DFT results

DFT (r2SCAN) gives SmFe6Ga6 in Immm a volume of 14.4 Å³ per atom.

DFT (r2SCAN) predicts that ErInTe2 in R-3m has a bulk modulus of 33 GPa.

DFT (r2SCAN) predicts that the (111) surface of orthorhombic TaThN$_{3}$ in Pnma, No. 62 has a surface energy of 0.79 J/m².

RPBE gives the (10-14) surface of rhombohedral NbTiC$_{2}$ in R-3m, No. 166 an adsorption energy of H by RPBE of 0.11 eV, an adsorption energy of N by RPBE of 0.33 eV and an adsorption energy of H less that of N by RPBE of -0.23 eV.

DFT (LDA) gives the (01-12) surface of rhombohedral InPbO$_{2}$ in R-3m, No. 166 a work function of 4.46 eV.

DFT (r2SCAN) predicts that interstitial Be in Ni3Cu in I4/mmm has a binding energy of one added Be atom of -1.58 eV, a volume that one added Be atom takes up of 10.6 Å³ and a change of the cell's net moment with one Be atom added of -1.08 μB.

r2SCAN+rVV10 predicts that hexagonal In$_{3}$Nd$_{10}$Te$_{3}$ in P-62m, No. 189 (remark: 4f moments left out; the magnetic order is undecided) has a largest atomic moment of 0.15 μB, a magnetisation of 0.01 T, a size of the spin polarisation at Fermi level of 4 % and a lead of parallel spins over the best other order of -2 meV per magnetic atom.

DFT (r2SCAN) gives monoclinic Dy$_{4}$Te$_{3}$S$_{4}$ in C2/m, No. 12 a shear modulus of 27 GPa and a Young's modulus of 70 GPa.

r2SCANh predicts that In24GaAl7N32 in P1 has a calculated band gap with spin-orbit coupling of 1.34 eV, a density of 6.38 g/cm³ and an energy above competing phases of 67 meV/atom.

r2SCAN+rVV10 gives the (10-10) surface of AcN in P63mc a surface energy of 0.91 J/m².

r2SCAN, against HSE06's band edges gives interstitial barium (Ba$_{\mathrm{i}}$) in trigonal BaSi$_{4}$O$_{9}$ in P321, No. 150 a defect's donor level, below the conduction-band bottom of 0.48 eV and a defect's deepest level, from the nearer band edge of 1.71 eV.

HSE06 with spin-orbit coupling gives pyrite-type platinum dibismuthide in Pa-3, No. 205 a narrowing of HSE06's band gap by spin-orbit coupling of 0.00 eV.

r2SCAN+U gives rhombohedral SnMg$_{7}$Ge$_{8}$O$_{24}$ in R3, No. 146 (no spin) a formation energy of -2.27 eV per atom.

In experiments on Li2CO3 (C2/c), the volume is 9.88 Å³/atom (diffraction). DFT (r2SCAN) gives zabuyelite (lithium carbonate) a volume of 9.7 Å³ per atom.

r2SCAN+rVV10 predicts that tetragonal SnZnMgO$_{4}$ in P4$_{1}$22, No. 91 has a volume of 11.4 Å³ per atom.

DFT (r2SCAN) predicts that monoclinic Al$_{7}$Ti$_{3}$ in C2/m, No. 12 has a shear modulus of 87 GPa and a Young's modulus of 209 GPa.

DFT (r2SCAN) predicts that the (105) surface of tetragonal AgPd$_{2}$ in I4/mmm, No. 139 has a surface energy of 1.47 J/m².

DFT (r2SCAN) predicts that Tl3VSe4 in I-43m has a formation energy of -0.66 eV per atom.

DFT-PBEsol gives Hf2TiN3 in I4/mmm a density of 11.42 g/cm³ and a states at Fermi level of 0.34 per eV per atom.

r2SCAN+rVV10 predicts that orthorhombic AlScN$_{2}$ in Pmc2$_{1}$, No. 26 has a formation energy of -1.76 eV per atom.

DFT (r2SCAN) gives tetragonal CuNdSb$_{2}$ in P4/nmm, No. 129 a shear modulus of 32 GPa and a Young's modulus of 84 GPa.

r2SCAN+rVV10 predicts that tetragonal spinel lithium zinc niobate has a shear modulus of 52 GPa and a Young's modulus of 137 GPa.

DFT (r2SCAN) gives Li3AgZn in R3m a volume of 15.7 Å³ per atom.

DFT (r2SCAN) gives Pb15CuZr16O48 in P1 a formation energy of -2.69 eV per atom.